With r²SCAN, we obtain for ordered AlAs0.4Sb0.6 (R3m) a V/N of 26.8 Å³/atom. Calculations on C8H18N2Te4 (C2/m) (at 1 GPa) with HSE06+D3(BJ) yield a lowest zone-centre optic mode frequency (negative when imaginary) of -60.24 cm⁻¹. With r²SCAN, we obtain for WNi2 (Cmcm) an electronic density of states near the Fermi level (within about 0.2 eV) of 0.706 states/eV per atom. Calculations on K2NiF4-type Ca2GeO4 (I4/mmm) with r²SCAN yield an E_form of -2.74 eV per atom. With SCAN+rVV10, we obtain for Zn6Hg2S7Se (P3m1) a m_e* of 0.14 m0. With SOGGA, we obtain for Fe2GaC (P-6m2) (-3% biaxial strain in the (10-10) plane) an electronic density of states near the Fermi level (within about 0.4 eV) of 0.657 states/eV per atom and a largest on-site spin moment of 1.202 μB. With r²SCAN, we obtain for VNb2TaN4 (Pmm2) a V/N of 10.3 Å³/atom. Calculations on Na4CuP2 (R-3m) with LDA yield a calculated band gap E_g of 0.00 eV. With vdW-DF3-opt1, we obtain for Cs2InH5 (P4/mmm) a compression modulus of 18 GPa. Calculations on Ti3Ca4O10 (I4/mmm) (under 20 GPa) with r²SCAN yield a m_e* of 0.58 m0. With PET-OMat-S+D3(BJ) (machine-learned potential), we obtain for PtSnHfSe6 (R3) (remark: doubtful: it relaxed to a cell whose proportions differ from the given one's by over 8%) a compression modulus of 41 GPa. Calculations on As4SO7 (P-1) with rev-vdW-DF2 yield a m_e* of 1.48 m0. With HSE06+D3, we obtain for HgCl2 (Pnma) a lattice constant a of 12.86 Å, a ρ_calc of 5.130 g/cm3, a mean NN distance of 2.293 Å, a shortest bond length from Hg to its first coordination sphere of 2.292 Å and a longest Hg–neighbour distance in the first coordination sphere of 2.296 Å. As measured, it has a = 12.735, b = 5.963, c = 4.325 Å (diffraction, on the paper's own axes) and a density of 5.44 g/cm³ (orthorhombic, 298 K). With PBEsol, we obtain for Al2In2B3N7 (Imm2) a m_e* of 0.31 m0. Calculations on Mg4Ge3Se5Te2 (R3m) (biaxially strained by -2% in the (0001) plane) with PBEsol yield a V/N of 21.8 Å³/atom. Calculations on Mo8Cu (I4/mmm) (+0.5% axial strain in the [110] direction) with r²SCAN yield a lattice constant a of 9.364 Å, a unit-cell edge length c of 3.144 Å, a ρ_calc of 10.02 g/cm3, a mean NN distance of 2.688 Å, a shortest bond length from Cu to its first coordination sphere of 2.711 Å and a longest Cu–neighbour distance in the first coordination sphere of 2.721 Å.